Simulation summary

Q: What does HSE12s+SOC give for tetragonal LaAsSb [P4/nmm, no. 129]?
A: The V/N is 27 Å^3/atom.

Q: What does rVV10 give for triclinic C8H26Al2N4 [P-1, no. 2] (at 3 GPa)?
A: The V/N is 7 Å^3/atom.

Q: What does DFT (r2SCAN) give for monoclinic Na2Li2IrO4 [C2/m, no. 12]?
A: The V/N is 11 Å^3/atom.

Task: estimate the HISS+SOC result for PdNi2InSb [P3m1] (+1% biaxial strain in the (0001) plane).
Answer: V/N 16 Å^3/atom

Q: What does DFT (r2SCAN) give for monoclinic In2PAs [Pm, no. 6] (+2.4% biaxial strain in the (001) plane)?
A: The V/N is 28 Å^3/atom.

Q: What does DFT-PBEsol give for tetragonal BaMgPb [P4/nmm, no. 129]?
A: The V/N is 33 Å^3/atom.

Q: What does DFT-PBEsol give for trigonal MnNiS2O8 [P-3m1, no. 164]?
A: The V/N is 11 Å^3/atom.

Q: What does DFT (r2SCAN) give for tetragonal In4NP2As [P-4m2, no. 115] (Pmm2 order with 57% unlike pairs)?
A: The V/N is 23 Å^3/atom.

Q: What does GFN1-xTB (tight binding) give for rock-salt GeC?
A: The V/N is 11 Å^3/atom.

Q: What does DFT (r2SCAN) give for CaPdSn4 [Cmcm]?
A: The V/N is 25 Å^3/atom.

Task: estimate the PET-OMAD-S (machine-learned potential) result for Ti3InN [Pm-3m].
Answer: V/N 14 Å^3/atom

Q: What does DFT (r2SCAN) give for monoclinic Cu2HgSnSTe3 [Cm, no. 8] (+3% uniaxial strain along [010])?
A: The V/N is 28 Å^3/atom.

Task: estimate the DFT (LDA) result for cubic SrPtF6 [Fm-3m, no. 225] (+4.5% biaxial strain in the (001) plane).
Answer: V/N 21 Å^3/atom

Task: estimate the PET-OMAD-S (machine-learned potential) result for rhombohedral Ba4Pd2Au [R-3m, no. 166].
Answer: V/N 32 Å^3/atom

Task: estimate the Stillinger-Weber (force field) result for trigonal Cd5Hg3S8 [P3m1, no. 156] (+0.8% biaxial strain in the (11-20) plane).
Answer: V/N 25 Å^3/atom

Q: What does PET-OMat-S (machine-learned potential) give for orthorhombic BeHg4Se3S2 [Imm2, no. 44] (at 1 GPa)?
A: The V/N is 26 Å^3/atom.

Q: What does HSE06+D3 give for trigonal In4Ga2Te3Se3 [P3m1, no. 156] (at 2 GPa)?
A: The V/N is 29 Å^3/atom.

Q: What does GFN1-xTB (tight binding) give for 1T-TiS2 (+1% uniaxial strain along [0001]) (remark: doubtful: it relaxed to a cell whose proportions differ from the given one's by over 8%)?
A: The V/N is 17 Å^3/atom.
In the lab, unstrained TiS2 (P-3m1) shows a volume of 18.96 Å³/atom (diffraction).

Q: What does r2SCAN+rVV10 give for trigonal W2CrSe4Te2 [P3m1, no. 156] (+1.5% biaxial strain in the (0001) plane)?
A: The V/N is 23 Å^3/atom.

Task: estimate the DFT-PBEsol result for orthorhombic Au2SiSe3 [Cmc2_1, no. 36].
Answer: V/N 25 Å^3/atom

Q: What does DFT (r2SCAN) give for Li2SnP2 [P-3m1]?
A: The V/N is 18 Å^3/atom.

Q: What does DFT (r2SCAN) give for tetragonal CdTa2O6 [P4_2/mnm, no. 136]?
A: The V/N is 12 Å^3/atom.

Task: estimate the DFT (LDA) result for rhombohedral CsRbBr2Cl4 [R-3m, no. 166].
Answer: V/N 27 Å^3/atom

Task: estimate the HSE06+D3(BJ) result for triclinic C12H16Cl4N2O6Pt [P-1, no. 2].
Answer: V/N 11 Å^3/atom
In experiments on it, the volume is 11.36 Å³/atom (173 K, diffraction).

Q: What does optPBE-vdW give for tetragonal Mg2Y3 [P4/mmm, no. 123]?
A: The V/N is 28 Å^3/atom.

Q: What does DFT (LDA) give for tetragonal Ba4SbTe2I [I4/mmm, no. 139]?
A: The V/N is 41 Å^3/atom.

Q: What does DFT (r2SCAN) give for orthorhombic VPdPt [Pmmm, no. 47]?
A: The V/N is 14 Å^3/atom.

Task: estimate the PET-MAD-S 1.6 (machine-learned potential) result for orthorhombic BaSrAl4S8 [C222, no. 21] (-1% biaxial strain in the (100) plane).
Answer: V/N 24 Å^3/atom

Q: What does DFT (r2SCAN) give for Nb2NiPt [P2/m] (+1.5% biaxial strain in the (001) plane)?
A: The V/N is 15 Å^3/atom.

Task: estimate the HSE06+D3 result for fcc Ar [Fm-3m].
Answer: V/N 43 Å^3/atom

Task: estimate the DFT-PBEsol result for Hf2TaB6 [P6/mmm].
Answer: V/N 10 Å^3/atom

Task: estimate the DFT-PBEsol result for monoclinic W3CrO12 [Cm, no. 8].
Answer: V/N 14 Å^3/atom